Simulation summary

| compound | space group | method | volume [Å³ per atom] | measured |
|---|---|---|---|---|
| CsTlHg2Se4 | I222 | HSE06 | 36.6 | - |
| Y4ThAs5 | Immm | r²SCAN | 25.2 | - |
| MgB2O4 | Pbcn | r²SCAN | 9.7 | - |
| Na5Ca3Sb2O10 | P1 | r²SCAN+U | 13.0 | - |
| alpha-La3Al11 | - | r²SCAN | 20.9 | - |
| alpha-YPS | - | r²SCAN | 11.9 | volume = 11.89 Å³/atom (diffraction) |
| inverse perovskite Ba3PbO | Pm-3m | r²SCAN | 33.1 | volume = 32.54 Å³/atom (diffraction) |
| CaAgGa6 | P4/mmm | r²SCAN | 19.7 | - |